When WC-type VN (P-6m2) is calculated with PBE, the density is 6.274 g/cm³, the mean distance to the nearest neighbour is 2.062 Å, the lattice constant a is 2.739 Å, the lattice constant c is 2.645 Å and the mean distance from the V site to its 6 nearest neighbours is 2.062 Å. Experiment gives VN (B1 rock-salt, Fm-3m) a density of 6.04 g/cm³ (directly measured, not X-ray).
When RuAg (P-6m2) is calculated with PBE, the density is 10.99 g/cm³, the mean distance to the nearest neighbour is 2.745 Å, the lattice constant a is 2.745 Å, the lattice constant c is 4.839 Å and the mean distance from the Ru site to its 12 nearest neighbours is 2.818 Å.
We ran r2SCAN on cinnabar-type CdTe (P3121) and found that its density is 6.338 g/cm³, its mean distance to the nearest neighbour is 2.868 Å, its lattice constant a is 4.562 Å, its lattice constant c is 10.47 Å and its shortest distance from Cd to another atom is 2.868 Å. In experiments on CdTe (cubic, F-43m), the density is 5.86 g/cm³.
When hexagonal Pt7Si4 (P-6m2) is calculated with PBE, the density is 14.02 g/cm³, the mean distance to the nearest neighbour is 2.453 Å, the lattice constant a is 3.975 Å, the lattice constant c is 12.79 Å and the mean distance from the Pt site to its first shell of neighbours is 2.840 Å.
When cubic FeInO3 (Pm-3m) is calculated with PBE, the density is 6.654 g/cm³, the mean distance to the nearest neighbour is 2.054 Å, the lattice constant a is 3.793 Å and the mean distance from the In site to its 12 nearest neighbours is 2.682 Å.
We ran PBEsol on trigonal Pb5HfC3Ge3 (P3m1) and found that its density is 9.185 g/cm³, its mean distance to the nearest neighbour is 2.476 Å, its lattice constant a is 3.569 Å, its lattice constant c is 24.06 Å and its mean distance from the Pb site to its first shell of neighbours is 2.434 Å.
We ran PBE on CuAu-ordered Al0.5Ga0.5N and found that its density is 4.624 g/cm³, its mean distance to the nearest neighbour is 1.923 Å, its lattice constant a is 3.168 Å, its lattice constant c is 4.462 Å and its mean distance from the Al site to its 4 nearest neighbours is 1.907 Å.
When orthorhombic WSb2 (Pnnm) is calculated with PBEsol, the density is 10.55 g/cm³, the mean distance to the nearest neighbour is 2.740 Å, the lattice constant a is 6.432 Å, the lattice constant b is 6.974 Å, the lattice constant c is 3.000 Å and the mean distance from the W site to its 6 nearest neighbours is 2.749 Å.
We ran PBE on monoclinic BiNbTa2O10 (Pm) and found that its density is 6.564 g/cm³, its mean distance to the nearest neighbour is 1.932 Å, its lattice constant a is 3.960 Å, its lattice constant b is 3.910 Å, its lattice constant c is 13.46 Å and its β of the conventional cell is 90.07 °.
We ran PBEsol on orthorhombic CrMgO4 (Cmcm) and found that its density is 3.212 g/cm³, its mean distance to the nearest neighbour is 1.713 Å, its lattice constant a is 5.474 Å, its lattice constant b is 8.330 Å, its lattice constant c is 6.361 Å and its mean distance from the Mg site to its 6 nearest neighbours is 2.088 Å. In experiments on it, a = 5.497, b = 8.368, c = 6.147 Å (diffraction, on the paper's own axes).
When LaAlO3 (R3) is calculated with PBEsol, the density is 5.742 g/cm³, the mean distance to the nearest neighbour is 2.027 Å, the lattice constant a is 5.532 Å, the lattice constant c is 14.00 Å and the mean distance from the La site to its 6 nearest neighbours is 2.408 Å. As measured, LaAlO3 (pseudocubic perovskite, R-3c) has a density of 6.51 g/cm³ (single crystal, 298 K).
We ran PBE on TiVO4 (I-4m2) and found that its density is 3.984 g/cm³, its mean distance to the nearest neighbour is 1.927 Å, its lattice constant a is 3.767 Å, its lattice constant c is 9.565 Å and its mean distance from the V site to its 6 nearest neighbours is 1.930 Å.